Calculated properties

We ran LDA on InCu₃Ba (I4mm, tetragonal) (with the lattice vectors of BaAg₃In) and found that its D(E) averaged from about 0.2 eV below to about 0.2 eV above EF is 0.437 states/eV per atom. We ran PET-OMAD-S (machine-learned potential) on Bi₂Li₉Sb (Immm, orthorhombic) and found that its isotropic shear modulus μ (Hill approximation) is 20.23 GPa, its VRH-averaged elastic modulus E is 49.38 GPa, its ω_max(Γ) of the simulation cell is 386.3 cm^-1, its alloy formation enthalpy from the Fm-3m parent compounds Li₃Sb and Li₃Bi is 1.313 meV/atom, its Poisson's ratio νH in the Hill approximation is 0.220 and its longitudinal acoustic velocity (polycrystalline average) is 3.484 km s⁻¹. When In4AlPAs4 (Imm2) (at 4.5 GPa) is calculated with DD-PBE0, the calculated Eg^dir is 1.058 eV. When PtIrMoTa (Pmmm, orthorhombic) is calculated with LDA, the D(E) averaged from about 0.2 eV below to about 0.2 eV above EF is 0.519 states/eV per atom and the mean Fermi speed is 6.268 10⁵ m/s. We ran HSE on diplatinum silicide (Fm-3m, cubic) and found that its atomic volume is 15.2 Å^3/atom. When Pt2Si (I4/mmm) is measured, the volume is 15.49 Å³/atom (diffraction). When CsLi2Sb (R-3m) is calculated with HSE12 (remark: without LO-TO splitting), the top zone-centre optical mode is 377 cm^-1. We ran LDA on SnGaAu₂Sr (I-4m2, tetragonal) and found that its D(E) averaged from about 0.2 eV below to about 0.2 eV above EF is 0.426 states/eV per atom. We ran r²SCAN on SnZnCu₂SeTe₃ (Cm, monoclinic) (under biaxial strain of +3% in the (001) plane) and found that its min. optical phonon freq. at Γ (imag. as negative) is 54.43 cm^-1.